Calculated properties

We ran DFT-PBE on NiAgIn3 (space group P3m1) (+0.5% biaxial strain in the (10-10) plane) and found that its volume is 20.9 Å³/atom. We ran PET-OMAD-S (machine-learned potential) on silver yttrium germanide (AgY₂Ge₂) (space group P4/mbm) (+1% equibiaxial strain in (100)) and found that its volume is 21.1 Å³/atom. When molybdenum carbide (MoC) (space group F4̄3m) is calculated with DFT-PBEsol, the volume is 12.5 Å³/atom. When In2GaAlSb4 (space group Pmm2) is calculated with PBEsol+D3, the volume is 31.5 Å³/atom. We ran DFT (LDA) on pyrite-type PtSb2 (space group Pa-3) and found that its volume is 21.9 Å³/atom. In the lab, it shows a volume of 22.28 Å³/atom (diffraction). We ran MEAM (force field) on hcp Co (-1.6% equibiaxial strain in (0001)) and found that its volume is 10.8 Å³/atom. In the lab, unstrained Co (P63/mmc) shows a volume of 11.08 Å³/atom (diffraction). We ran PET-OMat-S (machine-learned potential) on zirconium tantalum silicide (ZrTa₇Si₈) (space group Amm2) and found that its volume is 16.4 Å³/atom. We ran PBE+D3(BJ) on InGaS2 (space group P-3m1) and found that its volume is 23.8 Å³/atom. When WPt3 (space group I4/mmm) is calculated with EAM (force field), the volume is 15.9 Å³/atom. When tetragonal CsPb₂Br₅ is calculated with DFT-PBE, the volume is 37.2 Å³/atom. We ran PBE+D3(BJ) on ordered WSe₀.₅Te₁.₅ (space group P3m1) (-0.8% equibiaxial strain in (0001)) and found that its volume is 22.8 Å³/atom. We ran PBE+D3(BJ) on NbReSe₂Te₂ (space group P3m1) and found that its volume is 22.3 Å³/atom. When barium osmium aluminum oxide (Ba₂OsAlO₆) (space group Fm3̄m) is calculated with DFT-PBEsol (remark: not the ground state), the volume is 12.2 Å³/atom. When vanadium boride (V₃B₄) (space group Immm) (-1.6% equibiaxial strain in (001)) is calculated with DFT (LDA), the volume is 7.9 Å³/atom. As measured, unstrained V3B4 (Immm) has a volume of 8.52 Å³/atom (diffraction). We ran PET-MAD-S 1.6+D3(BJ) (machine-learned potential) on 4H-SnS2 (space group P63mc) and found that its volume is 23.0 Å³/atom. We ran DFT-r2SCAN on L12 HfRh₃ and found that its volume is 15.0 Å³/atom. Measurements on it find a volume of 14.96 Å³/atom (diffraction). When the Mo-Ir-Pt-Ag compound Mo₄IrPt₂Ag (space group Pmm2) (-0.75% equibiaxial strain in (001)) is calculated with DFT (LDA), the volume is 14.6 Å³/atom. When L12 TaCo3 (space group Pm-3m) is calculated with MS2, the volume is 11.5 Å³/atom. Experimentally, TaCo3 (Pm-3m) has a volume of 12.36 Å³/atom (diffraction). When WHf₂SiO₈ (space group Pm) is calculated with DFT-r2SCAN, the volume is 11.0 Å³/atom. We ran PET-OMAD-S (machine-learned potential) on ZrS2 (space group P21/c) and found that its volume is 19.8 Å³/atom. We ran vdW-DF-cx on PHF2 (space group P212121) (-0.75% biaxial strain in the (001) plane) and found that its volume is 11.7 Å³/atom. We ran MS2 on HfRuPtSi2 (space group I-4m2) and found that its volume is 15.2 Å³/atom. We ran rev-vdW-DF2 on TiMo₃Se₄Te₄ (space group Pm) and found that its volume is 23.4 Å³/atom. When BaSrTi2O6 (space group P4/mmm) is calculated with DFT-PBEsol, the volume is 12.2 Å³/atom.